compound	space group	case	method	remark	result	measured
WTaC	No. 156	-	r2SCAN	-	density of states N(E) averaged over approximately EF ± 0.2 eV 0.319 states/eV per atom; average Fermi velocity 6.947 10⁵ m/s; Hill shear modulus 174.0 GPa; VRH-averaged elastic modulus E 437.4 GPa; stiffness matrix element C11 542.4 GPa; stiffness matrix element C12 145.2 GPa	-
YB6	No. 221	fixed LaB6 cell	AM05	-	density of states N(E) averaged over approximately EF ± 0.2 eV 0.125 states/eV per atom	-
NbAs	P63/mmc	-	PBE	-	density of states N(E) averaged over approximately EF ± 0.2 eV 0.518 states/eV per atom; average Fermi velocity 2.501 10⁵ m/s	-
MoSi2-type Ni2Ta	-	uniaxial [110] strain of +2%	r2SCAN	-	density of states N(E) averaged over approximately EF ± 0.2 eV 0.392 states/eV per atom; average Fermi velocity 4.513 10⁵ m/s; free-carrier plasma energy averaged over all directions 4.283 eV; (ρλ)_avg over directions 13.43 10⁻¹⁶ Ω m²	-
rock-salt LuS	No. 225	under biaxial strain of +1.5% in the (001) plane, other dimensions fixed	WC	-	density of states N(E) averaged over approximately EF ± 0.2 eV 0.410 states/eV per atom; average Fermi velocity 9.470 10⁵ m/s; E_strained − E_unstrained 8.072 meV/atom; mean biaxial stress (tension positive) 4.285 GPa	-
AgPt	No. 123	fixed PtZn cell	LDA	-	density of states N(E) averaged over approximately EF ± 0.2 eV 0.804 states/eV per atom; average Fermi velocity 4.672 10⁵ m/s; free-carrier plasma energy averaged over all directions 7.462 eV; free-carrier plasma energy in the ab plane 7.434 eV; Drude plasma frequency for light polarized along c 7.517 eV; (ρλ)_avg over directions 6.950 10⁻¹⁶ Ω m²	-
K	No. 229	at p = 2 GPa	r2SCAN	-	density of states N(E) averaged over approximately EF ± 0.2 eV 0.634 states/eV per atom; average Fermi velocity 8.927 10⁵ m/s; free-carrier plasma energy averaged over all directions 4.719 eV; (ρλ)_avg over directions 18.70 10⁻¹⁶ Ω m²	K (Im-3m) at ambient pressure: plasma energy 3.94 eV (from optical plasma edge, core polarisation neglected)
delta-TiH2	No. 225	-	PW91	-	density of states N(E) averaged over approximately EF ± 0.2 eV 0.583 states/eV per atom; average Fermi velocity 1.905 10⁵ m/s	-
VZrC	No. 160	fixed ZrTiC cell	PBE	-	density of states N(E) averaged over approximately EF ± 0.2 eV 0.969 states/eV per atom; average Fermi velocity 2.591 10⁵ m/s	-
SnZnLu	No. 216	fixed LuAuSn cell	r2SCAN	-	density of states N(E) averaged over approximately EF ± 0.2 eV 0.527 states/eV per atom; average Fermi velocity 6.470 10⁵ m/s	-
D019 InTi3	No. 194	-	LDA (VWN)	doubtful	density of states N(E) averaged over approximately EF ± 0.2 eV 0.919 states/eV per atom	-
NbZrN2	No. 187	-	revPBE	-	density of states N(E) averaged over approximately EF ± 0.2 eV 0.400 states/eV per atom; average Fermi velocity 4.109 10⁵ m/s	-
β-LiPb	Pm-3m	-	LDA	-	density of states N(E) averaged over approximately EF ± 0.2 eV 0.327 states/eV per atom; average Fermi velocity 14.45 10⁵ m/s	-
L12 Al3Sc	No. 221	biaxial ε∥ = -1.5%, (110) plane	revPBE	-	density of states N(E) averaged over approximately EF ± 0.2 eV 0.335 states/eV per atom; average Fermi velocity 6.994 10⁵ m/s; E_strained − E_unstrained 4.653 meV/atom; mean biaxial stress (tension positive) -3.081 GPa	-
hexagonal WC	No. 187	biaxial ε∥ = +2%, (0001) plane	r2SCAN	-	density of states N(E) averaged over approximately EF ± 0.2 eV 0.145 states/eV per atom; free-carrier plasma energy averaged over all directions 3.142 eV; free-carrier plasma energy in the ab plane 3.334 eV; Drude plasma frequency for light polarized along c 2.718 eV; (ρλ)_avg over directions 27.17 10⁻¹⁶ Ω m²; (ρλ)_ab 23.94 10⁻¹⁶ Ω m²	-
Al5RuW2	No. 123	-	r2SCAN+rVV10	-	density of states N(E) averaged over approximately EF ± 0.2 eV 0.521 states/eV per atom	-
VTaN	No. 129	-	r2SCAN	-	density of states N(E) averaged over approximately EF ± 0.2 eV 0.424 states/eV per atom	-
Zn5La	No. 191	-	AM05	-	density of states N(E) averaged over approximately EF ± 0.2 eV 0.386 states/eV per atom	-
Al3Ru2	No. 139	-	PBEsol	-	density of states N(E) averaged over approximately EF ± 0.2 eV 0.274 states/eV per atom; free-carrier plasma energy averaged over all directions 4.329 eV; free-carrier plasma energy in the ab plane 4.851 eV; Drude plasma frequency for light polarized along c 3.026 eV; (ρλ)_avg over directions 16.69 10⁻¹⁶ Ω m²; (ρλ)_ab 13.64 10⁻¹⁶ Ω m²	-
rock-salt ZrN	Fm-3m	at 5 GPa	PBEsol	-	density of states N(E) averaged over approximately EF ± 0.2 eV 0.319 states/eV per atom; average Fermi velocity 10.54 10⁵ m/s; free-carrier plasma energy averaged over all directions 9.043 eV; (ρλ)_avg over directions 6.500 10⁻¹⁶ Ω m²	ZrN (Fm-3m): plasma energy 8.07 eV (at room temperature, by spectroscopic ellipsometry, on an epitaxial film)
kotulskite (PdTe)	No. 194	at p = 3 GPa	PBEsol	-	density of states N(E) averaged over approximately EF ± 0.2 eV 0.461 states/eV per atom; average Fermi velocity 6.076 10⁵ m/s; free-carrier plasma energy averaged over all directions 5.984 eV; free-carrier plasma energy in the ab plane 5.479 eV; Drude plasma frequency for light polarized along c 6.885 eV; (ρλ)_avg over directions 9.288 10⁻¹⁶ Ω m²	-
beta1-AlCu3	-	-	PBEsol	-	density of states N(E) averaged over approximately EF ± 0.2 eV 0.265 states/eV per atom; average Fermi velocity 11.81 10⁵ m/s; free-carrier plasma energy averaged over all directions 9.145 eV; (ρλ)_avg over directions 7.062 10⁻¹⁶ Ω m²	-
antiperovskite MgCNi3	-	-	revTPSS	-	density of states N(E) averaged over approximately EF ± 0.2 eV 0.861 states/eV per atom	-
AlB2-type LuB2	-	-	PBEsol	-	density of states N(E) averaged over approximately EF ± 0.2 eV 0.288 states/eV per atom; average Fermi velocity 6.907 10⁵ m/s; Hill shear modulus 185.8 GPa; VRH-averaged elastic modulus E 419.0 GPa; stiffness matrix element C11 453.1 GPa; stiffness matrix element C12 46.76 GPa	-